Computed values

Q: What does HSE06+D3 give for PtSe2 (space group P-3m1)?
A: The computed E_g is 0.00 eV.
Measurements on PtSe2 (1T, P-3m1) find a band gap of 0.62 eV (film, bilayer, scanning tunneling spectroscopy).

Task: estimate the BLYP result for manganese(II) metasilicate clinopyroxene.
Answer: mean atomic volume 15.3 A^3/atom
Experimentally, it has a volume of 11.39 Å³/atom (diffraction).

Task: estimate the PBE result for lithium orthothiogermanate (space group Pnma).
Answer: mean atomic volume 19.0 A^3/atom
As measured, it has a volume of 18.59 Å³/atom (diffraction).

Q: What does r2SCAN+rVV10 give for Cu3Mg(OH)6Cl2 (space group P-3m1)?
A: The heat of formation is -1.23 eV per atom.

Q: What does HSE06 give for rutile tin(IV) oxide (space group P42/mnm)?
A: The computed E_g is 2.93 eV.
In experiments on SnO2 (P42/mnm), the band gap is 3.6 eV (n-type).

Task: estimate the revPBE result for pyrope garnet Mg3Al2Si3O12.
Answer: mean atomic volume 9.9 A^3/atom
As measured, Mg3Al2Si3O12 (Ia-3d) has a volume of 9.39 Å³/atom (293 K, diffraction).

Q: What does revPBE give for scacchite (manganese dichloride) (space group R-3m)?
A: The mean atomic volume is 32.3 A^3/atom.

Q: What does HSEsol give for olivine-type lithium magnesium orthophosphate?
A: The heat of formation is -2.74 eV per atom.

Q: What does HSE06 give for dithorium trisulfide (space group Pnma)?
A: The a-axis lattice constant is 10.778 Å, the unit-cell edge length b is 3.874 Å and the c-axis length is 11.092 Å.
When it is measured, a = 10.99, b = 3.96, c = 10.85 Å (diffraction, on the paper's own axes).

Q: What does r2SCANh give for SrBi2O6 (space group P-31m)?
A: The computed smallest direct gap is 2.85 eV.

Task: estimate the vdW-DF2 result for niobium tin carbide MAX phase.
Answer: stiffness matrix element C33 198 GPa, stiffness matrix element C44 75.2 GPa and stiffness matrix element C66 59.1 GPa

Task: estimate the B3LYP result for K2CuGa3Se6 (space group C2/c).
Answer: heat of formation -0.98 eV per atom

Q: What does HSE06+D3 give for rhombohedral bismuth iron oxide (space group R3c)?
A: The heat of formation is -1.47 eV per atom.

Task: estimate the PBE result for perovskite potassium trifluorocobaltate(II) (remark: in its own antiferromagnetic order).
Answer: magnetization M 0.00 Bohr magnetons per atom

Q: What does revTPSS give for Nb (space group Im-3m)?
A: The isotropic modulus of rigidity is 33.7 GPa, the polycrystalline Young's modulus E is 95.3 GPa, the isotropic Poisson's ratio is 0.412, the stiffness matrix element C11 is 258 GPa, the stiffness matrix element C12 is 143 GPa and the stiffness matrix element C13 is 143 GPa.
Experiment gives it a shear modulus of 37.5 GPa (bcc, polycrystal, 298 K, commercial purity), a Young's modulus of 105 GPa (293 K, isotropic aggregate), a Poisson's ratio of 0.397 (bcc, 298 K), a C11 of 246.5 GPa (bcc, single crystal, 300 K, adiabatic) and a C12 of 135 GPa (single crystal, 300 K).

Task: estimate the HSE06, corrected for spin-orbit coupling result for Pb3Bi(PO4)3 (space group Cc).
Answer: heat of formation -1.88 eV per atom

Task: estimate the BLYP result for danburite (CaSi2B2O8).
Answer: mean atomic volume 11.1 A^3/atom
Measurements on CaSi2B2O8 (Pnma) find a volume of 10.46 Å³/atom (diffraction).

Q: What does r2SCAN give for CeB6 (space group Pm-3m) (remark: in its own antiferromagnetic order)?
A: The magnetization M is 0.00 Bohr magnetons per atom.

Q: What does r2SCAN+rVV10 give for K2PdSe10 (space group Pbam)?
A: The a-axis lattice constant is 8.320 Å, the unit-cell edge length b is 16.477 Å and the c-axis length is 10.994 Å.

Q: What does revTPSS give for TlTaS3 (space group Pnma)?
A: The mean atomic volume is 23.1 A^3/atom.
In experiments on it, the volume is 22.97 Å³/atom (diffraction).

Q: What does r2SCAN give for CsCdAuS2 (space group Cmme)?
A: The a-axis lattice constant is 6.668 Å, the unit-cell edge length b is 14.107 Å and the c-axis length is 6.125 Å.
Measurements on CsCdAuS2 (Cmme) find a = 6.583, b = 14.055, c = 6.037 Å (diffraction, on the paper's own axes).

Q: What does GLLB-SC give for Li2In2SiS6 (space group Cc) (on the r2SCAN structure)?
A: The computed smallest direct gap is 4.05 eV.
Experiment gives it a band gap of 3.61 eV (powder).

Task: estimate the HSE06+D3 result for rhombohedral TiF3 (space group R-3c).
Answer: spin moment at the Ti site 0.72 Bohr magnetons

Task: estimate the PBEsol result for Eu3Sb4S9 (space group Pnma).
Answer: heat of formation -1.04 eV per atom